First-principles data

AgCr2BiCl8 (I422)
functional: DFT-PBEsol
remark: not the ground state; doubtful: two programs disagree under PBEsol
largest single-site spin moment (m_max): 3.426 Bohr magnetons

KNaS (No. 194)
functional: DFT-HSE06
volume: 26 Å³ per atom

Mg4HgS2Se3 (R3m), +3.6% shear strain between [11-20] and [0001]
functional: DFT-PBEsol
remark: without LO-TO splitting
highest optical phonon frequency at Γ: 376 cm-1

zirconium tungstate (No. 164)
functional: HSE06+D3
highest Gamma-point phonon wavenumber of the calculated cell: 1072 cm-1

KSeBiS (No. 8)
functional: DFT-HSE06
remark: doubtful: this method may have relaxed the cell to another structure than the given one
calculated band gap: 2.0 eV

monoclinic ZrO2 (P21/c), at 10 GPa
functional: DFT-r2SCAN
remark: without LO-TO splitting
highest optical phonon frequency at Γ: 756 cm-1
experimental value: ZrO2 (monoclinic, P21/c) at ambient pressure: highest zone-centre phonon 753 cm⁻¹ (powder, Raman spectroscopy)

Cu2HgPbS4 (No. 121), +1% biaxial strain in the (001) plane
functional: DFT-r2SCAN
density of states N(E) averaged over approximately E_F ± 0.2 eV: 0.245 states/eV per atom
energy relative to the unstrained structure: 0.781 meV per atom
half-trace of the in-plane stress tensor (compression negative): 0.563 GPa

In2Al2N3As (Cmm2), at 3 GPa
functional: MS2
volume: 15 Å³ per atom